O3 Pb1 Sn1 (space group No. 63); rev-vdW-DF2 (remark: doubtful: it includes the strain energy of another functional's geometry); formation energy from the elements: -1.64 eV atom⁻¹
Na (space group Im-3m); rVV10; average volume per atom: 35.3 Å^3/atom [observed: volume = 39.49 Å³/atom (293 K, diffraction)]
Ba1 O6 Sr1 Zr2 (space group No. 65); HSE06@PBE; calculated Eg: 5.04 eV
Au2 Fe1 O4 Sc1 (space group No. 12), (001)-plane biaxial strain: +1%, cell clamped out of plane; r2SCAN meta-GGA; mean distance to the closest neighbouring atom: 2.062 Å; minimum first-shell distance around Fe: 2.074 Å; largest Fe–ligand distance in the first coordination shell: 2.075 Å
Cd1 Pb1 Te2 (space group No. 156); PET-OMat-S (machine-learned potential); C11: 33.90 GPa; C12: 19.03 GPa; C13: 20.32 GPa; C33: 40.04 GPa; C44: -3.72 GPa
Al1 Co1 Fe2 (space group No. 123); EAM (force field) (remark: doubtful: it relaxed to a cell whose proportions differ from the given one's by over 8%); G_VRH: 55.19 GPa; Young's modulus E in the Hill approximation: 145.0 GPa; C11: 194.7 GPa; C12: 124.3 GPa; C13: 113.5 GPa; C33: 127.6 GPa
Mg2SnSiO6 (space group Cc), on the lattice of Mg2GeSiO6; AM05; effective mass of electrons: 0.39 m₀
Al1 N3 Sc2 (space group No. 164); DFT (PBEsol) (remark: without LO-TO splitting); highest phonon wavenumber at q = 0 (without LO–TO splitting): 699 cm⁻¹
Ag1 Co1 Cu2 (space group No. 25), +0.8% uniaxial strain parallel to [001]; AM05; magnetic moment per atom: 0.38 μB/atom
Pb2 Te3 Zn1 (space group No. 139); DFT (PBE); average volume per atom: 32.2 Å^3/atom
Ge1 N2 Si1 (space group No. 156); r2SCAN meta-GGA (remark: doubtful: it includes the strain energy of another functional's geometry); formation energy from the elements: -0.54 eV atom⁻¹
Ag1 Ga2 In1 (space group No. 12); DFT (PBE); mean distance d_avg of the 12 nearest atoms from the Ga site: 3.092 Å
hexagonal SrMnO₃ (space group No. 194), +2.4% axial strain along [1-100] at fixed cross-section; DFT (PBEsol) (remark: not the ground state); mean distance to the closest neighbouring atom: 2.055 Å; minimum first-shell distance around Sr: 2.711 Å; largest Sr–ligand distance in the first coordination shell: 2.876 Å
Ge3 Ni2 Pt2 Si1 (space group No. 6), +3.6% axial strain along [010] at fixed cross-section; DFT (PBE); mean distance to the closest neighbouring atom: 2.438 Å; minimum first-shell distance around Si: 2.354 Å; largest Si–ligand distance in the first coordination shell: 3.012 Å
Hf1 N2 Zr1 (space group No. 187), +1.5% isotropic strain within the (10-10) plane; r2SCAN meta-GGA; D(E) averaged from about 0.2 eV below to about 0.2 eV above EF: 0.264 states/eV per atom
Al1 Na1 Si1 (space group No. 129); DFT (PBE); frequency of the lowest Γ-point optical mode (negative values denote imaginary frequencies): 100.2 cm⁻¹
Ir1 Ni5 Pt2 Si8 (space group No. 6); r²SCAN+rVV10; average volume per atom: 12.9 Å^3/atom
NiZrTa2O8 (space group P2); PBE+U; cell length a: 4.813 Å; unit-cell parameter b: 5.765 Å; lattice constant c: 5.138 Å; angle between the a and c axes of the conventional cell: 91.20 °
fluorite-type Al₂Cu, (111)-plane biaxial strain: +1%, cell clamped out of plane; DFT (PBE); D(E) averaged from about 0.2 eV below to about 0.2 eV above EF: 0.291 states/eV per atom; average vF: 11.24 10⁵ m/s; E(ε) − E(0): 2.244 meV per atom; average in-plane normal stress (+ tensile, − compressive): 2.210 GPa
Ba2TiSnO6 (space group Fm-3m); LAK; average volume per atom: 13.8 Å^3/atom
S2 Se4 Zr3 (space group No. 12); MACE-MPA-0+D3(BJ) (machine-learned potential) (remark: without LO-TO splitting); highest phonon wavenumber at q = 0 (without LO–TO splitting): 293 cm⁻¹
Cd1 Cu1 O3 Zn1 (space group No. 99); rev-vdW-DF2; calculated Eg: 0.00 eV
Ac4 Ge2 Hg1 Li1 (space group No. 166), +2% uniaxial strain parallel to [0001]; PET-MAD-S 1.6 (machine-learned potential); E(ε) − E(0): 1.804 meV per atom; σ_uniaxial (tensile > 0): 0.838 GPa
Mg3 O8 Zn5 (space group No. 156); DFT (PBEsol); cell length a: 3.256 Å; lattice constant c: 20.67 Å; density: 4.617 g/cm³; mean distance to the closest neighbouring atom: 1.973 Å; minimum first-shell distance around Zn: 1.975 Å; largest Zn–ligand distance in the first coordination shell: 1.990 Å